Computed values

According to HSE06, ZnBe(CN$_2$)$_2$ (C222) has a theoretical smallest direct gap of 5.13 eV and a calculated density of 2.85 g/cm3. Measurements on SrCd2Sb2 (P-3m1) find a volume of 30.04 Å³/atom (diffraction). According to r²SCAN, SrCd2Sb2 (P-3m1) has a volume of 30.8 Å3/atom. According to an independent-particle absorption spectrum (r²SCAN, shifted to HSE06's gap), Ca2NH (R-3m) (gap: HSE06, wavelength: 589, thickness: 500) has a theoretical absorption onset relative to the band gap of 0.29 eV, a spread of the absorption onset energy E$_{onset}$ between polarisations of 0.06 eV, an α(589 nm) of 0.00 per μm, a photovoltaic efficiency limit for an absorber thickness of 500 nm of 2.6 %, a real refractive index (589 nm) of 2.29 and a refractive-index anisotropy at 589 nm of 0.104. According to r²SCAN+rVV10, LiB$_2$CN (Pmma) has a net magnetization of 0.00 μ_B/atom. According to HSE06, Ba2LaAsO6 (Fm-3m) has a theoretical smallest direct gap of 5.70 eV. In experiments on IrSi (Pnma), the formation enthalpy is -134 kJ/mol (298 K). At the r²SCAN level, MnP-type IrSi (Pnma) shows a ΔH$_f$ of -0.73 eV per atom. At the r²SCAN+rVV10 level, CaGeI$_4$ (P2$_1$/m) shows a calculated density of 4.54 g/cm3, an E$_{compound}$ − E$_{competing}$ phases of 4 meV/atom and an atomisation energy per atom of 3.09 eV per atom. Experimentally, ZrVP (Pnma) has a volume of 15.39 Å³/atom (diffraction). According to r²SCAN, ZrVP (I4/mmm) has a volume of 15.5 Å3/atom. At the r²SCAN level, Cd$_2$P$_3$I (C2/c) shows a net magnetization of 0.00 μ_B/atom. As measured, ZrGeTe4 (Cmc21) has an optical gap of 0.5 eV (roughly, an indirect gap, at room temperature, from a Tauc plot, on bulk flakes). According to r²SCAN, ZrGeTe$_4$ (Cmc2$_1$) has a theoretical electronic band gap of 0.59 eV. At the r²SCAN level, LaPtP (P6$_3$/mmc) shows a volume of 21.2 Å3/atom. At the r²SCAN+rVV10 level, Rh$_2$IrPt$_4$Cu$_2$ (I4/mmm) shows a net magnetization of 0.00 μ_B/atom. At the r²SCAN+rVV10 level, BeAl$_2$Te$_4$ (I$\bar{4}$2m) shows a volume of 28.8 Å3/atom. According to r²SCAN, CaYPd$_4$Au$_2$ (I4/mmm) has a r2SCAN resistivity of a square wire of width 8 nm at room temperature of 21.0 uOhm cm. According to r²SCAN, CaNb$_2$B$_6$ (P6/mmm) has a calculated density of 5.35 g/cm3, an E$_{compound}$ − E$_{competing}$ phases of -8 meV/atom, an atomisation energy per atom of 6.45 eV per atom and a density of states at the Fermi energy of 0.30 per eV per atom. At the r²SCAN level, LiHoCu2Cl6 (Pmn21) (no spin) shows a calculated density of 3.61 g/cm3. According to LDA, K$_2$W$_4$O$_{13}$ (P6) has a calculated density of 6.39 g/cm3. At the an optimally tuned hybrid (PBE-based) level, BiCd2As3Cl4 (Pm) shows a tuned fraction of short-range exact exchange of 26.5 % and a spread Ω of the Wannier function used in the optimal tuning of 4.82 Å². At the r²SCAN level, Rb$_2$ZnGeSe$_4$ (I$\bar{4}$) shows a calculated density of 4.27 g/cm3, an E$_{compound}$ − E$_{competing}$ phases of 28 meV/atom and an atomisation energy per atom of 3.08 eV per atom. At the r²SCAN+rVV10 level, KCuTe2 (I4/mmm) shows a calculated density of 5.18 g/cm3, an E$_{compound}$ − E$_{competing}$ phases of 14 meV/atom, an atomisation energy per atom of 3.08 eV per atom and a density of states at the Fermi energy of 0.40 per eV per atom. At the r²SCAN level, Zr$_2$ZnN (Cmcm) shows a volume of 15.6 Å3/atom. According to r²SCAN, YbPb (P4/mmm) has an intrinsic resistivity at 300 K of 15.1 uOhm cm. According to GGA-PBEsol, LaPd$_7$B$_2$ (P$\bar{6}$m2) has a net magnetization of 0.00 μ_B/atom. At the derived from HSE06 and from r²SCAN's bands fitted to HSE06's (with spin-orbit coupling) level, ordered Mg$_{0.4}$Zn$_{0.6}$Se$_{0.2}$S$_{0.8}$ (I$\bar{4}$m2) shows a theoretical E$_g$ (with SOC) of 3.40 eV. According to r²SCAN+rVV10, MgAl$_2$S$_4$ (C2/m) has a ΔH$_f$ of -1.36 eV per atom. According to r²SCAN, Sr$_2$PdC$_3$ (P3m1) has a calculated density of 4.18 g/cm3, an atomisation energy per atom of 5.33 eV per atom and a density of states at the Fermi energy of 0.284 per eV per atom. At the r²SCAN level, LiCaSBr (P4/nmm) shows a calculated density of 2.97 g/cm3. In the lab, BaCd2P2 (P-3m1) shows a band gap of 1.46 eV (powder, photoluminescence). According to HSE06, BaCd2P2 (P-3m1) has a theoretical smallest direct gap of 1.49 eV, a calculated density of 5.49 g/cm3 and an E$_{compound}$ − E$_{competing}$ phases of -89 meV/atom. According to r²SCAN+rVV10, NiSe$_6$I$_2$ (P$\bar{1}$) has a ΔH$_f$ of -0.07 eV per atom. According to PBEsol, harmonic, LaNi2P2 (I4/mmm) has a minimum PBEsol ω$_{opt}$ at Γ (< 0 if imaginary) of 99 cm^-1, a highest zone-centre vibrational frequency in PBEsol neglecting LO–TO splitting of 330 cm^-1, a lowest cell-doubling zone-boundary phonon frequency from PBEsol (imaginary frequencies given as negative) of 81 cm^-1, a largest imaginary phonon frequency from PBEsol (shown as negative, 0 if none) of 0 cm^-1, a maximum lattice vibrational frequency at the PBEsol level of 354 cm^-1 and a PBEsol mean phonon frequency ⟨ω⟩ of 200 cm^-1. At the GGA-PBEsol level, LiHfS2 (R3m) shows a net magnetization of 0.00 μ_B/atom. At the r²SCAN level, ErAlO$_3$ (P6$_3$/mmc) (remark: 4f moments left out) shows a net magnetization of 0.00 μ_B/atom.